NbMo (P2/m) | MACE-MPA-0 (machine-learned potential) (remark: without LO-TO splitting) | highest Γ-point phonon frequency: 237 1/cm
Ta2Fe2BiSb (P-4m2, tetragonal) | MACE-MPA-0 (machine-learned potential) | atomic volume: 17.5 A^3/atom
Co2CSe (Pmn21, orthorhombic), (100)-oriented surface, 5.6 Å film | DFT-PBE | surface energy σ: 0.80 J m⁻²
HfZrN2Cl2 (R3m, rhombohedral), 2D slab, 2 layers | PET-MAD-S 1.6+D3(BJ) (machine-learned potential) | cleaving energy: 0.23 J m⁻²
ordered Ga0.75Al0.25P (P3m1, trigonal), Si_Ga (site 2 of 3), 8.33% Si | DFT (LDA) (remark: doubtful) | total spin moment ms of the cell: 0.133 Bohr magnetons | largest single-site spin moment (m_max): 0.026 Bohr magnetons
ordered AlP0.25As0.75 (Cm, monoclinic), (010)-oriented surface, 10.0 Å film | HSE06@PBE | VBM depth below vacuum: 5.82 eV
calcium chloride, (111)-oriented film, about 8 Å thick, with I for the outermost Cl | DFT-r2SCAN | EA: 2.67 eV
CrPS4 (C2/m), sheet, 1 layer | rev-vdW-DF2 | VBM depth below vacuum: 5.86 eV
TaSTe (I-4m2) | DFT-r2SCAN | lattice constant a: 7.491 Å | unit-cell parameter c: 10.59 Å
CoTi (Pm-3m, cubic) | DFT-PBEsol | atomic volume: 12.7 A^3/atom
LiIrGa2 (Fm-3m, cubic), (110)-oriented surface, 8.5 Å film | DFT-PBEsol | average nearest-neighbor distance: 2.564 Å | slab thickness between the outermost nuclei: 7.613 Å | minimum distance between any two atoms: 2.482 Å
ordered Sc0.25Al0.75N (P-43m, cubic) | DFT-PBEsol | ε(0): 9.8; vs experimental value: Sc0.25Al0.75N (wurtzite, P63mc): static permittivity 12.5 (film, along c, impedance spectroscopy)
Hf3ZrN4 (I4/mmm), neutral C interstitial, 32-atom cell | DFT-PBE | largest host-atom relaxation distance: 1.429 Å
SbGaSe2Te (R3m) | PBE+D3(BJ) | formation energy per atom: -0.29 eV atom⁻¹
Sc2InGaN4 (Pmm2, orthorhombic), O_N (site 1 of 4), 1 in 16 | DFT-PBE | lattice constant a: 3.265 Å | b lattice parameter: 4.533 Å | unit-cell parameter c: 6.467 Å | average bond length at the dopant site (6 nearest neighbors): 2.429 Å | change in average atomic volume: 3.657 %
NiSbSe (P213, cubic), (001)-oriented surface, 6.0 Å film | WC | E_vac − EF: 4.58 eV
gamma-sodium ferrite | PBE0 | calculated maximum gap around the Fermi energy: 5.307 eV | calculated energy gap between occupied and unoccupied states: 5.307 eV | largest single-site spin moment (m_max): 3.983 Bohr magnetons; vs experimental value: NaFeO2 (β, Pna21): ordered moment 4.2 μB (for Fe, 290 K)
MgZn5O6 (Cm, monoclinic), Al_Zn (site 4 of 5), 1 in 15 | DFT-PBEsol | lattice constant a: 11.81 Å | b lattice parameter: 3.240 Å | unit-cell parameter c: 7.642 Å | average bond length at the dopant site (4 nearest neighbors): 1.801 Å | change in average atomic volume: -0.007 %
TaAl, (110) film, about 12 Å thick ({100} on the underlying cubic axes), with Co for the outermost Al | DFT-PBEsol | calculated Eg: 0.00 eV
FeNiB2 (P21/m, monoclinic), (010)-oriented surface, 7.5 Å film | DFT-r2SCAN (remark: doubtful) | EA: 5.23 eV
In2Ga2BAlAs6 (Cm, monoclinic) | PET-MAD-S 1.6 (machine-learned potential) | formation energy per atom: -0.28 eV atom⁻¹
Cd2Zn2SeTe3 (R3m, rhombohedral), (11-20)-oriented surface, 4.4 Å film | DFT-PBE | average nearest-neighbor distance: 2.605 Å | slab thickness between the outermost nuclei: 3.030 Å | minimum distance between any two atoms: 2.591 Å
Al2AsSb (R3m), neutral H interstitial, 28-atom cell | DFT-r2SCAN | largest host-atom relaxation distance: 0.485 Å
lutetium niobate (Cmmm, orthorhombic) | DFT-r2SCAN | lattice constant a: 6.844 Å | b lattice parameter: 7.024 Å | unit-cell parameter c: 3.203 Å | mass density: 7.158 g/cc | average nearest-neighbor distance: 2.016 Å | average distance between Nb and its 6 nearest neighbours: 2.010 Å
Ga2AlAs3 (Imm2), (010) surface, 12.1 Å film | HSE06@PBE | calculated minimum direct band gap: 2.012 eV
CuPt-ordered Ga0.5Al0.5As, (11-20)-oriented surface, 8.1 Å film | DFT (LDA) | EA: 4.33 eV
K2Ag2TiTe4 (P42/mcm, tetragonal) | DFT-PBEsol (remark: doubtful) | hole conductivity effective mass (directional harmonic mean): 0.709 m₀
HfZr3O8 (I-42m), F substituting for O (next to 1 Hf and 1 Zr), 1 in 16 | revPBE (remark: doubtful: the moment doesn't fit the electron count, so bands are partly filled on this k-mesh) | total spin moment ms of the cell: 0.535 Bohr magnetons | largest single-site spin moment (m_max): 0.078 Bohr magnetons
TiRuV4W2O20 (Pm, monoclinic) | DFT-r2SCAN | mass density: 4.041 g/cc | average nearest-neighbor distance: 1.742 Å | lattice constant a: 6.749 Å | b lattice parameter: 5.456 Å | unit-cell parameter c: 11.62 Å | conventional unit-cell parameter β: 92.68 deg
In5AlN6 (P31m, trigonal) | DFT-r2SCAN | mass density: 6.488 g/cc | average nearest-neighbor distance: 2.044 Å | lattice constant a: 6.013 Å | unit-cell parameter c: 5.601 Å | average distance between In and its 4 nearest neighbours: 2.165 Å
indium antimonide (Pa-3, cubic), (001)-oriented surface, 7.9 Å film | DFT-PBEsol | calculated minimum direct band gap: 0.706 eV; vs experimental value: bulk InSb (sphalerite, F-43m): band gap 0.18 eV (at Γ)
CoRuAl2 (P4/mmm, tetragonal), (110)-oriented surface, 10.3 Å film | PW91 (remark: doubtful: it includes the strain energy of another functional's geometry) | surface energy σ: 2.26 J m⁻²